According to r2SCAN, Hf$_{2}$ZrN$_{2}$ in R$\bar{3}$m has a shear modulus of 143.2 GPa and a Young's modulus of 352 GPa. According to r2SCAN+rVV10, Rb$_{2}$VCl$_{4}$F$_{2}$ in C2/m has a density of 3.06 g/cm³, an energy above competing phases of -7 meV/atom and a cohesive energy of 3.91 eV/atom. According to HSE06, RbSnClF2 in Cm has a theoretical band gap of 4.20 eV. According to r2SCAN, YFe$_{8}$Co$_{4}$ in I4/mmm has a magnetic moment of 2.19 μB/atom. According to HSE06, PdICl in Pc has a theoretical least direct gap of 1.69 eV. At the a Pourbaix diagram (r2SCAN, with tabulated energies of ions and oxides) level, NiTeSe in C2/m shows a share of its atoms other than O and H that dissolve or leave as gas at pH 0 and 0 V of 67 %, a volume of the solids with oxygen that it turns into at pH 0 and 0 V, over its own of 0.0 and a driving force to decompose in water at pH 0 and 0 V of 0.17 eV per atom. At the r2SCAN level, Li5MnN4 in I-42m shows a volume of 9.3 Å³/atom. According to r2SCAN, BaCuScSe$_{3}$ in Cmcm has a volume of 24.1 Å³/atom. According to r2SCAN+rVV10, osmium(V) chloride in C2/m has a largest atomic moment of 1.42 μB, a magnetisation of 0.00 T and a lead of parallel spins over the best other order of -55 meV per magnetic atom. According to PBE, GdAuSi in P6$_{3}$/mmc has a density of 9.89 g/cm³, an energy above competing phases of -102 meV/atom, a cohesive energy of 4.60 eV/atom and a states at Fermi level of 0.37 per eV per atom. According to r2SCAN+rVV10, RbHg$_{2}$Br$_{5}$ in I4/mcm (no spin) has a theoretical least direct gap of 2.14 eV. At the rev-vdW-DF2 level, cubic potassium hexabromostannate(IV) shows a theoretical band gap of 0.89 eV. According to r2SCAN+U, NiMn(CO$_{3}$)$_{2}$ in R$\bar{3}$ has a magnetic moment of 0.30 μB/atom. At the PBEsol+DMFT at 600 K, paramagnetic level, SrMn$_{2}$O$_{4}$ in Ama2 (double counting: following, kelvin: 600) shows a paramagnet's gap by DMFT of 1.8 eV, a paramagnet's largest lasting local moment along one axis by DMFT of 3.9 μB and a largest instantaneous local moment along one axis by DMFT of 3.98 μB. According to HSE06, LiHSO4 in P1 has a theoretical least direct gap of 8.23 eV. At the r2SCAN+rVV10 level, KAuTe2 in P4/mbm (no spin) shows a volume of 32.7 Å³/atom. At the r2SCAN+U level, Zr8Mo4O15(O2)(PO4)8 in P1 shows a density of 3.15 g/cm³. According to r2SCAN+U, CoMnF4 in P2/m has a density of 4.26 g/cm³ and an energy above competing phases of 46 meV/atom. According to r2SCAN+rVV10, Ag2AuGaF6 in P21/c has a volume of 13.7 Å³/atom. According to r2SCAN+rVV10, GaGeTe in P-3m1 has a density of 5.39 g/cm³, an energy above competing phases of -2 meV/atom and a cohesive energy of 3.48 eV/atom. When GaGeTe (rhombohedral, R-3m) is measured, the density is 5.46 g/cm³ (calculated from lattice parameters, X-ray). At the r2SCAN level, BaBeH4 in P42/nmc shows a volume of 12.8 Å³/atom. At the r2SCAN+U level, Na$_{2}$Fe(CO$_{3}$)$_{2}$ in P$\bar{1}$ shows a magnetic moment of 0.00 μB/atom. According to PBE, VOs$_{3}$ in P6$_{3}$/mmc has a bulk modulus of 340 GPa. According to r2SCAN+rVV10, Zr5S9F2 in C2/m has a density of 3.47 g/cm³ and a cohesive energy of 5.76 eV/atom. At the r2SCAN+U level, NaLaCoO$_{3}$ in P4/mmm shows a density of 5.37 g/cm³ and a states at Fermi level of 0.041 per eV per atom. According to r2SCAN, Y$_{2}$U$_{2}$S$_{3}$ in R$\bar{3}$m has a bulk modulus of 123 GPa. At the r2SCAN level, ZrTiNi$_{4}$Si$_{4}$ in P4/mmm shows a volume of 13.2 Å³/atom. At the r2SCAN level, FeNi3C in Pm-3m shows a volume of 10.4 Å³/atom. According to r2SCAN+rVV10, sodium ferrite in P6$_{3}$/mmc has a formation energy of -1.77 eV/atom. In experiments on Na2Fe2O4 (phase not stated), the formation enthalpy is -1330.5 kJ/mol (298 K). According to PBE, DyMg7 in R-3m has a density of 2.88 g/cm³, an energy above competing phases of 21 meV/atom and a states at Fermi level of 0.47 per eV per atom. According to r2SCAN+rVV10, Rb$_{2}$ThCl$_{6}$ in Fm$\bar{3}$m has a shear modulus of 7 GPa and a Young's modulus of 18 GPa. According to PBE, CrMn$_{5}$C$_{2}$ in Pmn2$_{1}$ has a formation energy of -0.07 eV/atom.